Computed values

| compound | space group | method | bulk modulus [GPa] | experimental value |
|---|---|---|---|---|
| FeRhF6 | R-3 | DFT (r2SCAN) | 41 | - |
| BaNdMn2O6 | P4/mmm | DFT-PBE | 170 | - |
| Na₂CuAuO₄ | P2/c, monoclinic | r2SCAN+rVV10 | 79 | - |
| La₃O₂NBr₂ | P3m1, trigonal | r2SCAN+rVV10 | 46 | - |
| ScCu₄Be | P6₃mc, hexagonal | DFT (r2SCAN) | 134 | - |
| BeB | R3̄m, rhombohedral | DFT-PBE | 182 | - |
| FeCoBeSi | P4/nmm, tetragonal | DFT-PBE | 228 | - |
| Rh₄BeZnAl₂ | I4/mmm, tetragonal | DFT (r2SCAN) | 213 | - |
| Li₃SbO₄ | C2/m, monoclinic | DFT (r2SCAN) | 93 | - |
| hexagonal WO3 | P6/mmm | DFT (r2SCAN) | 194 | WO3 (P21/c): bulk modulus = 27 GPa |
| PdBi₂ | I4/mmm, tetragonal | DFT (r2SCAN) | 52 | - |
| Lu2ZnP2S | R3m | r2SCAN+rVV10 | 89 | - |
| monoclinic FePO₄ | - | r2SCAN+U | 58 | FePO4 (P3121): bulk modulus = 24.2 GPa (high-pressure neutron powder diffraction) |
| TlC₃F | P3̄m1, trigonal | r2SCAN+rVV10 | 65 | - |
| GdMn₂B₆ | Immm, orthorhombic | DFT (r2SCAN) | 203 | - |
| CaMoO₃ | P2₁/c, monoclinic | r2SCAN+U | 181 | - |
| BaZrB2O6 | P21 | DFT (r2SCAN) | 131 | - |
| KNaPtC₂ | P6₃mc, hexagonal | DFT (r2SCAN) | 49 | - |
| YNiZn₄ | P6̄m2, hexagonal | DFT (r2SCAN) | 105 | - |
| Os₃As₂P₄ | Pmn2₁, orthorhombic | DFT (r2SCAN) | 207 | - |
| RbCo2O3(TeO3) | R3 | r2SCAN+rVV10 | 42 | - |
| Pt2HfSi | P63/mmc | DFT (r2SCAN) | 216 | - |
| Cu2HgSiS4 | Pmn21 | DFT (r2SCAN) | 79 | - |
| WC-type VN | P-6m2 | DFT (r2SCAN) | 358 | VN (B1, Fm-3m): bulk modulus = 268 GPa (film on MgO substrate, may not reflect bulk value) |